| compound | space group | experiment | method | calculated min. direct gap [eV] |
|---|---|---|---|---|
| ordered GaP₀.₂₅As₀.₇₅ | #8 | GaP0.25As0.75 (alloy, F-43m): band gap 1.72 eV (film, photoluminescence) | GW (G0W0 from PBE) | 1.227 |
| Lu₂ScAlO₆ | #87 | - | TPSS | 3.653 |